CdI₂, atomically thin sheet, isotropic in-plane strain of +1.6% | MS2 | ionization potential 6.67 eV
AuBNI in #156 | SevenNet-0 (machine-learned potential) (remark: doubtful: it includes the strain energy of another functional's geometry) | formation energy from the elements 0.55 eV/atom
HfSiC₂ in #186, (0001) in-plane biaxial strain of -0.8% | optB88-vdW | hole effective mass (harmonic mean over directions) 0.340 mₑ
TaLi₅O₅ in #12, ε = +1.6% along [100], all other strain components zero | PET-MAD-S 1.6 (machine-learned potential) | strain energy Es 1.341 meV atom⁻¹ | stress along the uniaxial loading direction (positive for tension) 2.740 GPa
InLi in #166 | rSCAN | theoretical bandgap energy 0.00 eV
Li2AgSbO4 in P-6m2 | PET-MAD-S 1.6 (machine-learned potential) | elastic modulus C11 19.48 GPa | elastic modulus C12 251.5 GPa | elastic modulus C13 35.34 GPa | elastic modulus C33 60.75 GPa | elastic modulus C44 5.97 GPa
W₂Ta₃C₅ in #166 | PBEsol | mean atomic volume 10.7 Å³ per atom
SnSi₂O₆ in #5, under uniaxial strain of +3% in the [100] direction | GW (G0W0 from PBE) | theoretical bandgap energy 6.09 eV
HfTe2 in Fd-3m | PBEsol | crystal density 8.113 g/cm3 | ⟨dNN⟩ 2.867 Å | unit-cell edge length a 11.24 Å | average Hf-site bond length (6 nearest neighbors) 2.867 Å
ordered PbS₀.₃₇₅Se₀.₆₂₅ in #6 | rev-vdW-DF2 (remark: doubtful) | average electron effective mass 0.14 mₑ
Fe₃Si in #225 | SevenNet-l3i5 (machine-learned potential) (remark: without LO-TO splitting) | highest optical phonon frequency at Γ 322 cm^-1
cubic TiSrO₃ in #221 | HSEsol | theoretical bandgap energy 3.13 eV; vs measured: band gap = 3.3 eV (perovskite)
Ga₃P₂As in #156, ε = +2.25% along [0001], all other strain components zero | GFN1-xTB (tight binding) | wavenumber of the lowest-lying optical phonon at the Brillouin zone centre (negative if imaginary) 55.42 cm^-1
SnTiBa₂O₆ in #225, (001) in-plane biaxial strain of +0.8% | PBE0 | theoretical minimum direct energy gap 5.285 eV
wurtzite MnO in P63mc, spins alternating (11-20) planes | PBEsol | net magnetic moment μ 0.00 μB/atom
Co₃Rh in #187 | revPBE | electronic DOS in a window of about ±0.2 eV centered on the Fermi energy 1.013 states/eV per atom | average vF 3.227 10⁵ m/s | spin polarisation near the Fermi level -47.49 % | maximum spin magnetic moment on a single atom 1.791 μ_B